VOCl in Pmmn by vdW-DF3-opt2 (remark: in its own antiferromagnetic order) -> net magnetization 0.00 μ_B/atom
orthorhombic IrSi by HSEsol -> net magnetization 0.07 μ_B/atom
Cd12Ge17B8O58 in P-4 by LDA -> cell volume per atom 10.7 Å³/atom [experiment: volume 11.02 Å³/atom (293 K, diffraction)]
double perovskite Ca2AlTaO6, structure relaxed with r2SCAN+D4 by r²SCAN -> ε∞ 4.00
K2O2 in Cmce by r2SCAN+D3 -> cell length a 6.663 Å, b 6.912 Å, lattice parameter c 6.399 Å [experiment: a = 6.736, b = 7.001, c = 6.479 Å (diffraction, on the paper's own axes)]
RbCuZrS3 in Cmcm by LDA -> calculated direct gap Eg^dir 0.46 eV [experiment: band gap 1.44 eV (diffuse reflectance)]
spinel Sn3N4 in Fd-3m, using the r²SCAN-relaxed structure by LAK -> calculated direct gap Eg^dir 1.35 eV [experiment: band gap 1.6 eV (powder, soft X-ray absorption and emission spectroscopy)]
Ba3InS4Cl in I4/mcm by vdW-DF3-opt2 -> ΔEf -1.94 eV per atom
skutterudite CoP3 by r²SCAN -> cell volume per atom 14.3 Å³/atom [experiment: volume 14.33 Å³/atom (diffraction)]
cotunnite-type SnCl2 in Pnma by BEEF-vdW -> cell volume per atom 31.1 Å³/atom [experiment: volume 26.49 Å³/atom (diffraction)]
claudetite (As2O3) in P21/c, on the r2SCAN+rVV10 structure by HSE06 with spin-orbit coupling -> calculated band gap 5.01 eV [experiment: band gap 4.0 eV (monoclinic)]
wulfenite (PbMoO4), using the r²SCAN-relaxed structure by B3LYP -> calculated direct gap Eg^dir 4.29 eV
CdI2-type CoBr2 by B3LYP (remark: it relaxed far from the starting structure) -> calculated band gap 3.55 eV [experiment: CoBr2 (P-3m1): band gap 3.0 eV (film, 1 layer, scanning tunnelling spectroscopy)]
CoP2 in P21/c by OFR2 -> ΔEf -0.60 eV per atom
Bi3O4Cl in C2/c by HSE06+D3 -> calculated band gap 3.58 eV [experiment: optical gap 2.79 eV (powder, indirect)]
Sc3CrO6 in R-3 by r2SCAN+D3 -> calculated band gap 3.04 eV
rock-salt KI by LAK -> longitudinal sound speed cl 2.80 km s⁻¹, transverse sound velocity 1.53 km s⁻¹, Debye characteristic temperature 136 K [experiment: longitudinal speed of sound 2.496 km/s (NaCl structure, polycrystal, derived from elastic constants and density, VRH average), transverse speed of sound 1.375 km/s (rock salt, single crystal, 300 K, Hill average of single-crystal constants, ultrasonic pulse), Debye temperature 132 K (limit as T approaches 0 K)]
Ca(OH)2 in P-3m1 by r²SCAN -> calculated band gap 4.90 eV
L12 TiRh3 by vdW-DF3-opt2 -> longitudinal sound speed cl 6.36 km s⁻¹, transverse sound velocity 3.59 km s⁻¹, Debye characteristic temperature 489 K [experiment: Debye temperature 526 K (calorimetric)]
CrVO4-type InVO4 by HSE06 -> ΔEf -2.13 eV per atom
sanbornite (BaSi2O5) by HSE06 -> calculated band gap 6.57 eV
cubic Laves phase LuAl2 in Fd-3m by revPBE -> ΔEf -0.47 eV per atom
Zn2Mo3O8 in P63mc by HSE06 -> cell length a 5.741 Å, lattice parameter c 9.973 Å [experiment: a = 5.784 Å (hexagonal layered Mo3O8 type, powder XRD)]
berthierite (FeSb2S4) in Pnma by r2SCAN+D4 -> calculated band gap 0.62 eV